Computed values

compound & symmetry & experiment & method & volume [Å³/atom] \\
\hline
cubic BAs & F-43m, cubic & volume 13.63 Å³/atom (diffraction) & DFT-r2SCAN & 13.7 \\
HgC$_8$F$_{15}$ & P-1, triclinic & - & rev-vdW-DF2 & 13.8 \\
BaSc8Sn2Te8 & Pmma & - & DFT-r2SCAN & 29.4 \\
Lu$_2$SiO$_5$ & P2$_1$/c, monoclinic & volume 12.04 Å³/atom (diffraction) & DFT-r2SCAN & 12.2 \\
LiCuAl2Se4 & I-4 & - & r²SCAN+rVV10 & 22.0 \\
Nb$_5$B$_2$HSe & I4/mcm, tetragonal & - & DFT-r2SCAN & 12.8 \\
GaCuLa$_4$As$_2$F$_2$ & P6$_3$/mmc, hexagonal & - & DFT-r2SCAN & 23.7 \\
CrVO$_3$ (chromium vanadium oxide) & R32, rhombohedral & - & r²SCAN+U & 9.9 \\
MgLa$_2$GeO$_6$ & R-3, rhombohedral & - & DFT-HSE06 & 11.7 \\
Ni$_{29}$Al$_5$P$_5$ (nickel aluminum phosphide) & P4mm, tetragonal & - & DFT-r2SCAN & 11.1 \\
KNb$_{13}$O$_{33}$ (potassium niobium oxide) & Pmmm, orthorhombic & - & DFT-r2SCAN & 15.1 \\
CuCd$_2$AlTe$_4$ (copper cadmium aluminum telluride) & I-42m, tetragonal & - & r²SCAN+rVV10 & 30.6 \\